DFT-HSE06 run on monoclinic AgGaSeSO8 [C2/m], C2/m-ordered, unlike-pair fraction 0% finished: median optical transition energy = 12.26 eV
r2SCAN+D3(BJ) run on UCd2O5 [C2/c] finished: mean clamped-ion dielectric constant = 4.476, long-wavelength index of refraction (isotropic average) = 2.116
HSE12s run on orthorhombic ordered Na0.75Li0.25O [Amm2] finished: calculated electronic band gap = 4.6 eV
MACE-MPA-0 (machine-learned potential) run on tetragonal Na5CuO2Te [P4/mmm] finished: elastic tensor component C44 = 11.51 GPa, Poisson's ratio νH in the Hill approximation = 0.289, speed of sound (longitudinal, polycrystalline) = 4.285 km s⁻¹, shear sound speed (polycrystalline) = 2.334 km s⁻¹, Debye temperature (elastic) = 279.7 K
r2SCAN+D3(BJ) run on orthorhombic LuVAsO [Pmma] finished: enthalpy of formation = -1.9 eV per atom
DFT-PBEsol run on monoclinic ordered In0.25Ga0.25Al0.5P0.5Sb0.25As0.25 [Cm], (010) in-plane biaxial strain of -1% finished: volume per atom = 24 Å³/atom
DFT-r2SCAN run on rhombohedral ordered Ge0.8Sn0.2Se0.4Te0.6 [R-3m] (remark: doubtful: the gap is so narrow that the bands may be inverted) finished: electron effective mass m* = 0.10 mₑ
HSE06+D3(BJ) run on PtTiNb2S8 [P3m1], at 3 GPa finished: N(E) within ~0.4 eV of EF = 0.279 states/eV per atom
r2SCAN+D3(BJ) run on hexagonal BiSF [P6_3mc], at the lattice parameters of BiSeF finished: mean nearest-neighbour (NN) spacing = 2.574 Å, average distance from the S site to its 3 nearest neighbors = 2.759 Å
DFT-r2SCAN run on monoclinic CsK2Ag3C6 [C2/m] (remark: doubtful) finished: electron effective mass m* = 0.52 mₑ
DFT-r2SCAN run on orthorhombic Ni4V2Ge5 [Ibam] finished: enthalpy of formation = -0.1 eV per atom
r2SCAN+D3(BJ) run on Ti5S4Se6 [C2/m], on the lattice of Hf5S4Se6 finished: mean nearest-neighbour (NN) spacing = 2.486 Å, average distance from the Ti site to its 6 nearest neighbors = 2.550 Å
DFT-PBEsol run on AgScF4 [P4/mmm] finished: softest optical mode frequency at q = 0 (negative if unstable) = 79.08 cm-1, reflectance (589 nm) = 7.911 %, n(589 nm) = 1.783, extinction coefficient k at 589 nm = 0.000, n(193 nm) = 1.980, extinction coefficient k at 193 nm = 0.490
DFT-PBEsol run on tetragonal Y3Rh2Au [P4/mmm] finished: volume per atom = 20 Å³/atom
HSE06+D3 run on trigonal HfTi2SnS8 [P3m1], at a pressure of 2 GPa finished: calculated smallest direct gap = 1.302 eV, reciprocal of the direction-averaged inverse hole effective mass = 0.855 mₑ
DFT-HSE06 run on tetragonal LiAgIn2Se4 [I-4] finished: calculated smallest direct gap = 1.800 eV, reciprocal of the direction-averaged inverse hole effective mass = 0.491 mₑ
DFT-r2SCAN run on InAg2SnBi [C2/m] finished: volume per atom = 25 Å³/atom
DFT-r2SCAN run on Au2Cu3 [R-3m] finished: enthalpy of formation = 0.0 eV per atom
DFT-r2SCAN run on monoclinic La4VP2Se [P2/m] (remark: not the ground state) finished: magnetic moment = 0.5 μB/atom
PET-OMAD-S+D3(BJ) (machine-learned potential) run on monoclinic ordered MgHf0.5Zr0.5N2 [P2/m], (001) in-plane biaxial strain of -1% finished: strain energy Es = 3.091 meV atom⁻¹, half-trace of the in-plane stress tensor (compression negative) = -4.658 GPa
DFT-r2SCAN run on orthorhombic B3AlN4 [Amm2] finished: shear sound speed (polycrystalline) = 8.121 km s⁻¹, Debye temperature (elastic) = 1394 K
r2SCAN+SOC run on rhombohedral GeSi8C [R3m], at the lattice parameters of SnSi8C finished: N(E) within ~0.2 eV of EF = 0.035 states/eV per atom
DFT-PBEsol run on Rh2O3(II)-type Fe2O3 [Pbcn], -2.25% biaxial strain in the (100) plane (remark: doubtful) finished: volume per atom = 8 Å³/atom; vs expt.: unstrained Fe2O3 (R-3c): volume = 10.06 Å³/atom (diffraction)
r2SCAN+rVV10 run on rhombohedral Sc4AgNi2Cd [R-3m] finished: calculated electronic band gap = 0.0 eV